MgCo6Ge3Si3 (P-6m2), +2.4% biaxial strain in the (0001) plane / PBE / volume: 13.0 Å³ per atom
Cd1 O2 Se1 Sn1 (P4/mmm) / PBEsol / E_form: -0.74 eV/atom
O4 Sn1 Zn3 (P3m1) / PBE (remark: doubtful: the gap is so narrow that the bands may be inverted) / orientationally averaged effective hole mass (harmonic average): 0.900 mₑ
aluminium (Im-3m) / PET-MAD-S 1.6 (machine-learned potential) / volume: 16.2 Å³ per atom; vs lab value: Al (Fm-3m): volume = 16.41 Å³/atom (diffraction)
Hg6 S1 Te5 (P-4m2) / PET-MAD-S 1.6 (machine-learned potential) / c44: 19.83 GPa / isotropic Poisson ratio (VRH): 0.358 / polycrystalline longitudinal sound velocity: 2.740 km s⁻¹ / polycrystalline shear wave velocity: 1.289 km s⁻¹ / Debye temperature from elastic constants: 133.6 K
Ca1 Cl4 Mg1, free-standing 2D crystal / PBE / ionization potential: 8.17 eV
ordered Hf0.75Zr0.25O2 (Amm2), uniaxial [100] strain of +1.6% / PBE / calculated bandgap: 4.34 eV
Au3 Cu1 Sn4 (P-3m1), ε_biax = -2% in the (0001) plane / AM05 / volume: 21.2 Å³ per atom
C5 Ta2 Ti2 V1 (R-3m), ε_biax = -1.5% in the (0001) plane / PET-OMAD-S (machine-learned potential) / volume: 9.9 Å³ per atom
S4 Sn1 Ti1 (P-4m2) / PBE / density: 3.908 g/cm³ / mean nearest-neighbour (NN) spacing: 2.449 Å / cell parameter a: 4.253 Å / c lattice constant: 6.925 Å / average distance from the Ti site to its 4 nearest neighbors: 2.376 Å
Br2 Cs1 F1 Pb1 (P4/mmm), uniaxial [110] strain of -0.75% / rev-vdW-DF2 / orientationally averaged effective hole mass (harmonic average): 0.222 mₑ / elastic strain energy: 0.105 meV/atom / uniaxial stress (tension positive): -0.122 GPa
Cu1 Fe1 Mg2 Sb2 (Pnma) / PBE / cell parameter a: 14.59 Å / lattice parameter b: 4.285 Å / c lattice constant: 7.506 Å
collapsed tetragonal CaFe2As2 (I4/mmm), -2.4% biaxial strain in the (110) plane / PBEsol / volume: 15.3 Å³ per atom
Gd1 H6 La1 (R-3m) / PBE / volume: 9.9 Å³ per atom
Cd3 S3 Se1 Zn1 (Pm) / Stillinger-Weber (force field) / K0: 65 GPa
Au4 S4 Zr1 (I-42m) / MACE-MPA-0 (machine-learned potential) / lowest zone-center optical phonon frequency (negative if imaginary): -35.74 cm^-1